DFT results

Calculations on cubic caesium lead bromide (+1.8% shear strain between [110] and [001]) with PET-OMAD-S (machine-learned potential) yield an E(ε) − E(0) of 0.113 meV atom⁻¹ and a shear component of the stress tensor of 0.052 GPa.
With HSE06@PBE, we obtain for α-LiNOSi (-2.4% uniaxial strain along [010]) a computed direct band gap of 7.045 eV.
Calculations on AgPb3 [Pm-3m, no. 221] with PBE (remark: doubtful) yield a mean Fermi velocity ⟨vF⟩ of 5.433 10⁵ m/s.
With LDA, we obtain for lanthanum titanium trioxide [P-3m1, no. 164] (at 10 GPa) a magnetic moment of 0.02 μ_B/atom. Experimentally, LaTiO3 (phase not stated) at ambient pressure has a saturation moment per atom of 0.0014 μB (polycrystal, 4.2 K, weak ferromagnet, approximate value).
Calculations on LiMoOS [R3m, no. 160] (at 10 GPa) with PBEsol yield a volume of 10.8 Å³/atom.
With r²SCAN, we obtain for Hg4S5Zn [I-4m2, no. 119] (remark: without LO-TO splitting) a maximum zone-center phonon frequency (no LO-TO splitting) of 283 cm⁻¹.
Calculations on tin(IV) oxide [P4_2/nmc, no. 137] with PBE yield a volume of 11.9 Å³/atom. Experiment gives SnO2 (P42/mnm) a volume of 11.91 Å³/atom (diffraction).
With GW (G0W0 from PBEsol), we obtain for rutile-type zirconium oxide a computed energy gap of 5.14 eV. In the lab, ZrO2 (phase not stated) shows a band gap of 5.8 eV (gate oxide).
Calculations on GaN4Sc3 [Pmm2, no. 25] with PBE yield a computed direct band gap of 1.289 eV.
With LDA, we obtain for MoSTe [R3m] (at 4 GPa) (remark: without LO-TO splitting) a maximum zone-center phonon frequency (no LO-TO splitting) of 433 cm⁻¹.
Calculations on MgO [Fm-3m] with rSCAN yield a computed energy gap of 5.59 eV. When MgO (Fm-3m) is measured, the band gap is 7.8 eV.
Calculations on Ga2In2Sr [Imm2, no. 44] with PBE yield a first-shell In bond distance (max.) of 2.925 Å.
Calculations on Sn4TiW [Fdd2, no. 43] (+4.5% biaxial strain in the (001) plane) with revTPSS yield an electronic density of states near the Fermi level (within about 0.4 eV) of 0.609 states/eV per atom.
Calculations on C2ScTlZn [P-4m2, no. 115] (at 20 GPa) with revPBE (remark: doubtful) yield an electronic density of states near the Fermi level (within about 0.2 eV) of 0.061 states/eV per atom.
Calculations on MgO4Zn3 [P3m1, no. 156] with GW (G0W0 from PBE) yield a computed energy gap of 2.54 eV. When Mg0.25Zn0.75O (alloy, wurtzite, P63mc) is measured, the band gap is 3.8 eV (film, 300 K, optical absorption).
With r²SCAN, we obtain for wurtzite cadmium(II) telluride a bulk modulus K of 40 GPa. Experimentally, CdTe (phase not stated) has a bulk modulus of 42.4 GPa (298 K, adiabatic, from measured elastic constants).
Calculations on C2Fe3Ga2Nb3 [P-4m2, no. 115] with MACE-MPA-0 (machine-learned potential) yield a volume of 13.3 Å³/atom.
With PET-OMat-S (machine-learned potential), we obtain for AlIn7N6Sb2 [Pm, no. 6] a formation energy per atom of 0.07 eV per atom.
Calculations on Co6ZnGeC2 [P4/mmm] (+1.6% biaxial strain in the (001) plane) with r²SCAN yield an E(ε) − E(0) of 7.325 meV atom⁻¹ and a mean in-plane normal stress in the tension-positive convention of 7.169 GPa.
With HSE03, we obtain for GaN6Sc4Y [Cm, no. 8] (on the lattice of YSc4InN6) a computed direct band gap of 1.436 eV.
With PBE, we obtain for Fe2Ni [P-3m1] (+2% biaxial strain in the (0001) plane, other dimensions held) an electronic density of states near the Fermi level (within about 0.2 eV) of 1.050 states/eV per atom, a mean Fermi velocity ⟨vF⟩ of 2.810 10⁵ m/s, a near-EF spin polarization of -69.40 %, a largest on-site spin moment of 2.625 μB, an E(ε) − E(0) of 9.747 meV atom⁻¹ and a mean in-plane normal stress in the tension-positive convention of 6.743 GPa.
With HSEsol, we obtain for lutetium orthotantalate [P-4m2, no. 115] a computed direct band gap of 4.178 eV.
Calculations on Cu6ZnGe [P-6m2] (-0.8% biaxial strain in the (0001) plane) with PBEsol yield a volume of 11.9 Å³/atom.
With PET-OMat-S (machine-learned potential), we obtain for NiPdSi2 [Pmn2_1, no. 31] a bulk modulus K of 150 GPa.